DFT results

Calculations on Ta5In2C3 [#166] with PBEsol yield a formation energy of -0.51 eV/atom. With HSE06, we obtain for Cu2ZnHfS4 [#31] a volume of 20.2 Å³/atom. With SCAN, we obtain for PtNi3Si2 [#187] (pressure: 3 GPa) a density of states within about 0.2 eV of the Fermi level of 0.514 states/eV per atom. With r2SCAN, we obtain for Lu6In2O [Fm-3m] (+2% biaxial strain in the (001) plane) a density of 10.09 g/cm³, a mean distance to the nearest neighbour of 2.577 Å, a shortest distance from In to its first shell of neighbours of 3.333 Å, a longest distance from In to its first shell of neighbours of 3.394 Å and a strain normal to the (001) plane of -1.672 %. With optB88-vdW, we obtain for SrZrTi2O7 [#5] (at the lattice parameters of CaZrTi2O7) a calculated band gap of 3.76 eV. When C6H3I3 (P212121) at ambient pressure is measured, the volume is 18.62 Å³/atom (161 K, diffraction). Calculations on C6H3I3 [#19] (pressure: 3 GPa) with PET-MAD-S 1.6+D3(BJ) (machine-learned potential) yield a volume of 15.5 Å³/atom. Calculations on La2Ag3Al4Ge [P-4m2] with PET-OMat-S (machine-learned potential) yield a formation energy of -0.42 eV/atom. Calculations on La4O3 [I4/mmm] with MACE-MPA-0 (machine-learned potential) yield a shear modulus (Hill average) of 48.98 GPa, a Young's modulus (Hill average) of 127.9 GPa, an elastic constant C11 of 184.6 GPa, an elastic constant C12 of 80.61 GPa, an elastic constant C13 of 76.34 GPa and an elastic constant C33 of 154.1 GPa. Calculations on Ba3SrSi2O8 [#38] with MACE-MPA-0 (machine-learned potential) (remark: without LO-TO splitting) yield a highest zone-center phonon of 645 cm-1. Calculations on Cu6ZnO8 [#225] (ε_[111] = -1%, uniaxial) with r2SCAN yield a lattice constant a of 9.018 Å, a density of 5.204 g/cm³, a mean distance to the nearest neighbour of 1.900 Å, a shortest distance from Cu to its first shell of neighbours of 1.877 Å, a longest distance from Cu to its first shell of neighbours of 1.891 Å and a mean transverse strain of 0.410 %. With HSE06, we obtain for Cd3Al2S5Se [#146] (at the lattice parameters of Zn3Al2S5Se) a mean distance to the nearest neighbour of 2.307 Å and a mean distance from the Cd site to its 4 nearest neighbours of 2.482 Å. Calculations on BaSP2O8 [#12] with PBEsol yield a calculated band gap of 2.48 eV. Calculations on CaSc2Pt3 [#123] with HSE06 yield a density of states within about 0.2 eV of the Fermi level of 0.409 states/eV per atom. Calculations on Sn6GeSi3 [#160] with GFN1-xTB (tight binding) yield a volume of 29.1 Å³/atom. Calculations on HfTiFe3Sb2 [#160] with HSE06 yield a volume of 15.1 Å³/atom. Calculations on beta′-TaRu (ε_[001] = +1.5%, uniaxial) with SCAN yield a density of states within about 0.2 eV of the Fermi level of 0.893 states/eV per atom, a mean Fermi velocity of 5.434 10⁵ m/s, an energy relative to the unstrained cell of 2.373 meV/atom and a uniaxial stress, positive in tension of 3.639 GPa. Calculations on Sn2VS3Te3 [#156] with r2SCAN+rVV10 yield a density of 5.448 g/cm³, a mean distance to the nearest neighbour of 2.675 Å, a lattice constant a of 3.773 Å, a lattice constant c of 18.97 Å and a mean distance from the V site to its 3 nearest neighbours of 2.379 Å. Calculations on Al2PAs [P-4m2] with PBE0@PBE yield a calculated smallest direct gap of 2.777 eV. With PBEsol, we obtain for Ba4Mg3Cd [#123] a lowest optical phonon at the zone centre (negative if imaginary) of 38.54 cm⁻¹. With PBEsol, we obtain for BaSnHf2O6 [#25] (remark: doubtful) a hole mass (harmonic mean over directions) of 2.302 m_e. With PET-MAD-S 1.6 (machine-learned potential), we obtain for In3GaAl3P7 [#160] a formation energy of -0.52 eV/atom. Calculations on ScNbRu [#47] with r2SCAN-L yield a volume of 17.4 Å³/atom. Calculations on AgCuS [#63] ((001)-plane biaxial strain: -3%, cell clamped out of plane) with PBEsol yield an energy relative to the unstrained cell of 22.22 meV/atom and a mean in-plane stress, positive in tension of -7.082 GPa. With PBEsol+D3(BJ), we obtain for AgBGeSe4 [#82] a volume of 21.7 Å³/atom.